Calculated properties

Bi3TaO7 (Cmcm) was studied in r2SCANh, of the electrons alone, at long wavelengths, where its birefringence Δn equals 0.023 and its refractive index equals 2.450.
Ag3AsSe4 (Pmn21) was studied in r2SCAN+rVV10, harmonic, where its softest cell-doubling zone-boundary phonon in r2SCAN (imaginary frequencies given as negative) equals 13 1/cm, its highest optical phonon frequency at the Gamma point calculated with r2SCAN without LO/TO splitting equals 279 1/cm, its lowest Γ-point optical phonon frequency (r2SCAN, negative if imaginary) equals 7 1/cm, its average phonon frequency ⟨ω⟩ calculated with r2SCAN equals 121 1/cm, its r2SCAN ZPE equals 22.6 meV per atom and its ratio of upper to lower edge energy of the lowest-energy phonon gap with the r2SCAN meta-GGA (taken as 1 if gapless) equals 1.28.
Within DFT-r2SCAN, Li3Zn2Sn4 (P63/mmc) is found to have an atomic volume of 22 A^3/atom. Experiment gives it a volume of 21.82 Å³/atom (293 K, diffraction).
ErZr3Ru4 (Im-3m) was studied in r2SCAN+U (remark: 4f levels left out), where its computed band gap equals 0.0 eV.
Within DFT-r2SCAN, TmY7Ac8O24 (P1) is found to have a high-frequency relative permittivity of 4.11, a minimum optical phonon frequency at q = 0 of 38 1/cm, a wavenumber of the highest vibrational mode at the Brillouin zone center with TO–LO splitting of 600 1/cm and an average polar-mode frequency ⟨ω⟩ of 84 1/cm.
Within r2SCAN+rVV10, Cs2PtC18H18Cl6 (P-3m1) is found to have a bulk elastic modulus of 44 GPa.
Within r2SCAN+U+rVV10, Mg2TiCl6 (Pnnm) is found to have a shear modulus of elasticity of 24 GPa and a Young's modulus of 61 GPa.
CaAl2O4 (P21/m) was studied in DFT-r2SCAN, where its high-frequency relative permittivity equals 3.00, its minimum optical phonon frequency at q = 0 equals 153 1/cm and its wavenumber of the highest vibrational mode at the Brillouin zone center with TO–LO splitting equals 848 1/cm.